Calculated properties

monoclinic AgZnGaTe3 (space group Cm), (010)-oriented surface, 6.5 Å thick layer; HSE12; theoretical minimum vertical band gap: 2.119 eV
Y2GaGe2 (space group C2/m); DFT-r2SCAN; a: 7.373 Å; unit-cell edge length b: 8.590 Å; c lattice constant: 4.067 Å; calculated density: 6.067 g/cm^3; average nearest-neighbour interatomic distance: 2.774 Å; average bond length from Ge to its 9 closest atoms: 2.912 Å
trigonal Ta4Cr2C3 (space group P3m1), Nb_Ta (site 4 of 4), 1 out of 16; DFT-r2SCAN; a: 3.044 Å; c lattice constant: 14.01 Å; average bond length at the dopant site (3 nearest neighbors): 2.181 Å; lattice volume change on a per-atom basis: 0.083 %
orthorhombic Zn2AlNO2 (space group Cmc2_1), (100)-oriented surface, 9.5 Å thick layer; PBEsol+D3(BJ); theoretical minimum vertical band gap: 1.961 eV
trigonal Ni2Cu7 (space group P-31m), (10-10)-oriented surface, 11.2 Å thick layer; r2SCAN+rVV10; electron work function: 4.56 eV
tetragonal Fr4TeO5 (space group I4); DFT-HSE06; a: 9.105 Å; c lattice constant: 6.256 Å
Hf4AlC2Se (space group P-6m2); r2SCAN+SOC; density of electronic states g(E) within roughly 0.4 eV on either side of the Fermi level: 0.230 states/eV per atom
rhombohedral MgCd6SeTe6 (space group R3m), Zn_Cd (site 4 of 6), doped with 5.56% zinc; PBE0 (remark: doubtful: differences from other cells or methods may come from unequal k-meshes, smearings or other settings); theoretical largest energy gap near the Fermi level: 2.237 eV; theoretical ε(lowest unoccupied) − ε(highest occupied): 2.237 eV
Sc3CoGa3Sn2 (space group P-62m), (10-10) surface, 18.0 Å film; DFT-r2SCAN; density of electronic states g(E) within roughly 0.2 eV on either side of the Fermi level: 0.329 states/eV per atom
triclinic RbCdBiBrCl5 (space group P1); DFT-PBEsol (remark: doubtful); hole effective mass (harmonic mean over directions): 6.073 m₀
GaAlAsSb (space group R3m), neutral Sb-on-Al antisite (next to 3 As and 1 Sb), 32-atom cell, from the pure elements; DFT-r2SCAN (remark: doubtful); E_f: 2.26 eV
Ir4Co, (0001) film, about 11 Å thick ({111} on the underlying cubic axes), with Rh for the outermost Ir; DFT (LDA); density of electronic states g(E) within roughly 0.2 eV on either side of the Fermi level: 1.479 states/eV per atom; spin polarization near the Fermi level: -5.02 %; maximum site-projected spin moment: 1.319 Bohr magnetons
tetragonal PrAlGe (space group I4_1md); TM; magnetic moment per atom: 0.75 μ_B/atom [experiment: net moment 0.767 μB/atom (along c, at a low temperature, from the magnetisation, on a single crystal)]
MgNi2Al (space group P4/mmm); DFT-r2SCAN; average volume per atom: 12.7 Å³/atom
tetragonal ZrSiTe (space group P4/nmm); DFT (LDA); average volume per atom: 20.4 Å³/atom [experiment: volume 21.66 Å³/atom (295 K, diffraction)]
monoclinic Al3B2P4As (space group Cm), Ge_Al (next to 1 As and 3 P), 1 out of 21; PET-MAD-S 1.6 (machine-learned potential) (remark: doubtful: the cell isn't fully relaxed); substitution energy E_sub: 0.97 eV